Calculated properties

## monoclinic sodium carbonate
DFT (r2SCAN) results
V/N: 11.2 Å3/atom
experiment: volume 11.52 Å³/atom (diffraction)